Simulation summary

At the r2SCAN+SOC level, W4Mo5 in No. 139 shows a volume of 15.8 Å³/atom. At the LDA level, Cd4Hg3Se2Te5 in No. 1 shows a computed gap between filled and empty levels of 0.059 eV. At the r2SCAN+rVV10 level, VBiO3 in No. 62 shows a net magnetic moment of 0.40 μB/atom. At the r2SCAN+D3(BJ) level, W2Mo2SSe7 in No. 156 shows a lattice constant a of 3.284 Å and a lattice constant c of 25.90 Å. At the WC level, Ti substituting for Ga (site 2 of 4) in CdGa4P4S in Cm (1 in 12) shows a net spin moment of the cell of 1 μB and a largest spin moment on one atom of 0.596 μB. According to r2SCAN, the (11-20) SrPbSe2 surface in No. 166 (8.7 Å film) has an electron affinity of 2.36 eV. At the HSE06 level, the (110) Ti2MoAu surface in No. 123 (6.8 Å film) shows a computed band gap of 0.00 eV. Experimentally, bulk FeB4 (Pnnm) has a band gap of 0 eV (a metal, no gap). According to PBEsol, the (001) surface of FeB4 in Pnnm (6.0 Å film) has a computed band gap of 0.00 eV. According to PBEsol, the (100) Y6CSe3S2 surface in No. 12 (9.5 Å film) has a computed band gap of 0.00 eV. According to r2SCAN, WMo2CrN4 in No. 156 has a lattice constant a of 2.814 Å and a lattice constant c of 22.30 Å. According to r2SCAN, the (110) Rh8Cu surface in No. 139 (22.6 Å film) has a surface energy of 2.54 J/m2. According to HSE06, the (010) surface of GaAl3P2Sb2 in Cm (10.3 Å film) has a computed smallest direct gap of 1.540 eV. According to MACE-MPA-0 (machine-learned potential), the (101) Nb5Mn surface in No. 123 (9.1 Å film) has a surface energy of 2.31 J/m2. At the PBEsol level, the neutral point defect Bi(Te) (site 1 of 2) in Sc8Bi3AsTe4 in No. 166 (32-atom cell, from the pure elements) shows a formation energy of 0.99 eV. At the LAK level, the neutral point defect F(i) in ordered Mg0.625Zn0.375O in No. 22 (32-atom cell) shows a computed widest gap near the Fermi level of 1.836 eV and a computed gap between filled and empty levels of 1.836 eV. At the LDA level, ZrMn2P2 in I4/mmm (remark: doubtful: it includes the strain energy of another functional's geometry) shows a formation energy of -0.98 eV/atom. According to HSEsol+SOC, Ca4LaY3Ir4Zn4 in No. 5 has a density of states within about 0.4 eV of the Fermi level of 0.516 states/eV per atom. At the r2SCAN level, the (10-10) MgLa3Zn4 surface in No. 166 (5.8 Å film) shows a density of states within about 0.2 eV of the Fermi level of 0.899 states/eV per atom. According to PET-MAD-S 1.6 (machine-learned potential), Hf3SnS8 in No. 166 has a formation energy of -1.48 eV/atom. According to r2SCAN, the neutral point defect Va(As) (site 1 of 3) in La2AgCu3As4 in No. 115 (30-atom cell) has a mean outward shift of the defect site's first shell of neighbours of 0.051 Å and a largest shift of a host atom of 0.274 Å. At the HSE06 level, the (110) surface of Sc4ZrAg5 in P4/mmm (9.5 Å film) shows a density of states within about 0.2 eV of the Fermi level of 0.762 states/eV per atom. At the PBEsol level, Mg5Ni in No. 123 (remark: without LO-TO splitting) shows a highest zone-center phonon frequency of 287 cm-1. At the HSE03 level, the (11-20) TiV2C2 surface in No. 166 (8.8 Å film) shows a work function of 3.38 eV. According to HSE06, the (11-20) surface of MgPb3SnS5 in R3m (6.1 Å film) has a computed band gap of 0.98 eV.